First-principles data

According to HSE06 hybrid DFT, Hg2Cd4S3Se3 (P3m1) (at 3 GPa) has a change in volume of -4.792 %. Measurements on ScCuO2 (R-3m) find an optical gap of 3.88 eV (3-layer polytype, powder, UV-vis absorption spectra). At the r2SCAN meta-GGA level, delafossite ScCuO2 (R-3m, #166) shows a calculated band gap of 2.5 eV. According to DFT-LDA, SiSe2 (Ibam, #72) (+1.5% uniaxial deformation along [100], cell otherwise fixed) has a hole mass (harmonic mean over directions) of 1.525 m_e. At the DFT (PBEsol) level, KBaP (F-43m, #216) shows a bulk modulus of 26 GPa. At the MACE-MPA-0 (machine-learned potential) level, Sr3Ni (P6322, #182) shows a formation energy of 0.0 eV per atom. At the MACE-MPA-0 (machine-learned potential) level, AgAl2Te4 (P-42m, #111) shows a volume of 33 Å³ per atom. According to DFT (PBEsol), Nb2NiAl3 (P63/mmc, #194) ((10-10) in-plane biaxial strain of +1.2%) has a density of states within about 0.4 eV of the Fermi level of 0.507 states/eV per atom, an energy relative to the unstrained cell of 4.525 meV/atom and a mean in-plane stress, positive in tension of 4.227 GPa. According to vdW-DF-cx, Ir3CuAl4 (Pmmm) (remark: doubtful: it includes the strain energy of another functional's geometry) has a formation energy of -0.7 eV per atom.